Calculated properties

DFT (PBEsol) run on Au₂PbSb (space group No. 26) finished: calculated band gap = 0.00 eV
r2SCAN+rVV10 run on YAl₂SbS₆ (space group No. 6) finished: calculated band gap = 1.54 eV
HSE06 hybrid DFT run on CsBa₂Br₄Cl (space group No. 140) finished: calculated band gap = 5.45 eV
r2SCAN+D4 run on AgRh(CO₃)₂ (space group No. 167) finished: calculated band gap = 2.22 eV
HSE06 hybrid DFT run on AgO (space group I41/a) finished: calculated band gap = 0.94 eV [observed: AgO (P21/c): band gap = 1.1 eV (upper end of a quoted experimental range)]
HSE06 hybrid DFT run on CuNbCl6 (space group P3) finished: calculated band gap = 1.82 eV
HSE06 hybrid DFT run on indium(III) sulfide (space group No. 6) finished: calculated band gap = 2.01 eV [observed: In2S3 (beta, tetragonal, I41/amd): band gap = 2.0 eV (single crystal, optical absorption)]
optB86b-vdW run on GaGeCl₃ (space group No. 148) finished: calculated band gap = 3.06 eV
HSE06 hybrid DFT run on CdInCl₃ (space group No. 62) finished: calculated band gap = 2.92 eV
HSE06 hybrid DFT run on K3PdF5 (space group P4/mbm) finished: calculated band gap = 4.70 eV
HSE06 hybrid DFT run on Li₄AuN (space group No. 166) finished: calculated band gap = 0.33 eV
rev-vdW-DF2 run on InGaSeS (space group No. 186) finished: calculated band gap = 0.66 eV
HSE06+D3 run on Ba₆Sb₃Te₂F₁₁ (space group No. 156) finished: calculated band gap = 0.48 eV
HSE06 hybrid DFT run on ScInTe₂ (space group No. 166) finished: calculated band gap = 0.00 eV
r2SCAN meta-GGA run on ScHfSb (space group I4/mmm) finished: calculated band gap = 0.00 eV
HSE06 hybrid DFT run on CaBe₂P₂ (space group No. 164) finished: calculated band gap = 1.37 eV
HSE06 hybrid DFT run on TlI-type silver(I) chloride finished: calculated band gap = 1.86 eV [observed: AgCl (Fm-3m): band gap = 3.25 eV (0 K, indirect)]
r2SCAN+rVV10 run on thallium(I) tungstate (space group No. 216) finished: calculated band gap = 2.60 eV
r2SCAN meta-GGA run on AuSiAs (space group Cmc21) finished: calculated band gap = 0.00 eV
DD-r2SCANH with spin-orbit coupling run on Li2CdSiO4 (space group Pmn21) finished: calculated band gap = 6.36 eV
HSE06 hybrid DFT run on Cr2O3 (space group Ia-3) finished: calculated band gap = 3.72 eV [observed: Cr2O3 (R-3c): band gap = 3.3 eV (mostly optical)]
HSE06 hybrid DFT run on ThOsTe₃ (space group No. 63) finished: calculated band gap = 0.74 eV
r2SCAN+rVV10 run on Pb₃(CN₂)S₂ (space group No. 12) finished: calculated band gap = 1.49 eV
HSE06 hybrid DFT run on Na₂ZnSiTe₄ (space group No. 5) finished: calculated band gap = 2.16 eV